With HSE06, we obtain for a neutral Si vacancy (site 2 of 3) in Ca2TiPt3Si4 (P-4m2) (40-atom cell) a density of states within about 0.4 eV of the Fermi level of 0.396 states/eV per atom.
Calculations on a Zr-for-Hf substitution in Hf₄InSn (P4/mcc) (1 in 16) with HSE06 (remark: doubtful: it includes the strain energy of another functional's geometry) yield a substitution energy of -0.22 eV.
Calculations on Ta₃Al (Cmcm) with HISS+SOC yield a density of states within about 0.2 eV of the Fermi level of 0.321 states/eV per atom.
Calculations on a neutral Al vacancy defect (site 2 of 5) in titanium monoaluminide (P3m1) (40-atom cell) with r²SCAN yield a mean outward shift of the defect site's first shell of neighbours of -0.009 Å and a largest shift of a host atom of 0.065 Å.
Calculations on an As-for-P substitution in RbKAuP (Ama2) (1 in 8) with HSE06 (remark: doubtful: it includes the strain energy of another functional's geometry) yield a substitution energy of -0.20 eV.
With HSE06, we obtain for a Nb-for-Ti substitution (10-fold site) in Ti₂PtNiSi₂ (R3m) (1 in 8) (remark: doubtful: it includes the strain energy of another functional's geometry) a substitution energy of 1.31 eV.
With PBEsol, we obtain for a Si-for-Au substitution in AuIn₂ (Fm-3m) (1 in 8) a density of states within about 0.4 eV of the Fermi level of 0.342 states/eV per atom.
Calculations on a Sn-for-In substitution (site 1 of 4) in CaY₂In₉ (P4/mmm) (1 in 18) with HSE06 yield a substitution energy of 0.07 eV.
Calculations on a (110)-oriented HfNbMn₂ surface (Fm-3m) (4.3 Å film) with r²SCAN (remark: doubtful: it includes the strain energy of another functional's geometry) yield a surface energy of 1.90 J/m².
Calculations on wurtzite InP (P63mc) with WC yield a theoretical widest gap near the Fermi level of 0.650 eV and a theoretical gap between filled and empty levels of 0.650 eV. Experiment gives InP (P63mc) a band gap of 1.42 eV (nanostructure, 300 K, photoluminescence).
Calculations on Li₂BaSiSTe₃ (Cm) with r²SCAN yield a bulk modulus of 29 GPa.
With r2SCAN+rVV10, we obtain for Pt₇SbS₈ (C2) (close pair) an interaction energy of the pair (negative for attraction) of -1.224 eV.
Calculations on the (10-11) surface of MgZn2N2 (P-3m1) (12.8 Å film) with HSE06 yield a surface energy of 1.05 J/m².
Calculations on calcium metavanadate (C2/m) with r2SCAN0 yield a theoretical widest gap near the Fermi level of 5.688 eV and a theoretical gap between filled and empty levels of 5.688 eV.
With PBEsol, we obtain for a Gd-for-La substitution in BaLaAlS₄ (P2₁/m) (1 in 4) a net spin moment of the cell of 7 μB and a largest spin moment on one atom of 6.928 μB.
Calculations on the (311) surface of CaF2 (Fm-3m) (9.8 Å film) with r²SCAN yield an ionization energy of 7.79 eV. Experimentally, CaF2 (Fm-3m) has an ionisation energy of 11.96 eV (printed as work function, counted from valence band top).